Computed values

Formula, Space group, Case, Method, Remark, Result, expt.
Al2NP, P3m1, -, r2SCAN+D3(BJ), -, calculated energy gap 0.26 eV, -
RbKSc₂S₄, "P6̄m2, no. 187", -, PBEsol, -, static εr 14.2, -
AgAuGa₂Se₄, "I4̄, no. 82", -, PET-OMat-S (machine-learned potential), -, Voigt–Reuss–Hill shear modulus 14.00 GPa; isotropic Young's modulus in the Voigt–Reuss–Hill (VRH) scheme 38.65 GPa; elastic stiffness c11 71.51 GPa; elastic stiffness c12 48.96 GPa; elastic stiffness c13 45.62 GPa; elastic stiffness c33 64.83 GPa, -
CdZn₄S₄Se, "R3m, no. 160", -, r²SCAN, -, average electron effective mass 0.17 m₀, -
Si4Ge3C, P-43m, -, LDA, -, average DOS within approximately ±0.4 eV of the Fermi level 0.094 states/eV per atom; ΔH_mix relative to SiC (F4̄3m) and SiGe (F4̄3m) 265.2 meV/atom, -
Cs₂TeI₄, "I4/mmm, no. 139", -, PBEsol, -, ΔHf -1.13 eV atom⁻¹, -
Sc₃HfZr₂Ni₆, "C2/m, no. 12", (001)-plane biaxial strain: +2%, r²SCAN, without LO-TO splitting, maximum zone-center phonon frequency (no LO-TO splitting) 237 cm-1, -
Ga₅Sb₃Te₃, "Pmm2, no. 25", -, HSE06, -, volume 30.7 Å^3/atom, -
MoFe3Si2, P4/mmm, +0.8% uniaxial strain along [001], r²SCAN, -, lowest optical phonon frequency at Γ (imaginary shown as negative) 146.6 cm-1, -
CuAl2-type Ta2Ni, I4/mcm, -, PBEsol+DMFT, -, largest persistent d-electron local moment in the paramagnet 0.049 μB; largest instantaneous d-electron local moment 1.083 μB; mass enhancement m*/m 1.051, -
Nb₅Cr, "P4/mmm, no. 123", -, r2SCAN+rVV10, -, average DOS within approximately ±0.2 eV of the Fermi level 1.253 states/eV per atom, -
GaPSe₄, "P4̄2c, no. 112", -, rVV10, -, average electron effective mass 0.68 m₀, -
ZrTiPt₂Si₂, "P4̄m2, no. 115", -, LAK, -, ΔHf -1.04 eV atom⁻¹, -
YZnNS, R-3m, -, r2SCAN+D3(BJ), without LO-TO splitting, maximum zone-center phonon frequency (no LO-TO splitting) 475 cm-1, -
Ag₂Al₂Se₃Te, "C2, no. 5", -, r²SCAN, doubtful: two programs disagree under PBEsol, volume 26.1 Å^3/atom, -
Mg₂Si (dimagnesium silicide), "Fm3̄m, no. 225", under uniaxial strain of -1.2% in the [001] direction, r²SCAN, without LO-TO splitting, maximum zone-center phonon frequency (no LO-TO splitting) 291 cm-1, unstrained Mg2Si (Fm-3m): highest zone-centre phonon 267 cm⁻¹ (at 300 K)